Computed values

| Formula | Symmetry | Case | Method | Remark | Result | measured |
|---|---|---|---|---|---|---|
| ordered AlP₀.₅As₀.₅ | P3m1 | - | PBE+D3 | - | theoretical band gap Eg 1.6 eV | - |
| Fe9Co7 | Pm-3m | -2.4% uniaxial strain along [110] | PBE | - | mean atomic volume 11 A^3/atom | - |
| wurtzite InP | P6₃mc | +3% uniaxial deformation along [0001] | PBE | - | theoretical direct band gap 0.280 eV | InP (P63mc): band gap 1.42 eV (nanostructure, 300 K, photoluminescence) |
| LiAg2SbI6 | P4/m | - | SevenNet-l3i5+D3(BJ) (machine-learned potential) | - | ΔHf -0.4 eV per atom | - |
| rock-salt TiC | - | - | PBE | without LO-TO splitting | highest-frequency Γ mode without LO–TO splitting 512 cm-1 | - |
| ordered Hf₀.₂₅Zr₀.₇₅N | P-6m2 | - | rVV10 | doubtful: the k-mesh, or the interpolation on it, may be too coarse | density of electronic states g(E) within roughly 0.2 eV on either side of the Fermi level 0.282 states/eV per atom | - |
| Li | Im-3m | - | PBE | doubtful: the k-mesh, or the interpolation on it, may be too coarse | mean atomic volume 20 A^3/atom | volume 21.61 Å³/atom (293 K, diffraction) |
| VSSe | - | atomically thin sheet, lattice parameters set to MoSSe values | r2SCAN | - | average nearest-neighbor distance 2.399 Å; thickness between the outermost atoms 3.193 Å; average nearest-neighbor distance at the 6-coordinate V site 2.425 Å | - |
| Na₂Au₂TeSe | Amm2 | - | PBE | - | mean atomic volume 26 A^3/atom | - |
| ThTe2 | Pnma | - | r2SCAN | - | theoretical band gap Eg 0.4 eV | - |
| MoZrTaS₆ | - | atomically thin sheet, lattice parameters set to MoZrTaSe₆ values | r2SCAN | - | highest spin moment of any atom 2.013 μB | - |
| ordered WS₁.₅Se₀.₅ | P2₁/m | - | r²SCAN+D3(BJ) | - | ΔHf -0.9 eV per atom | - |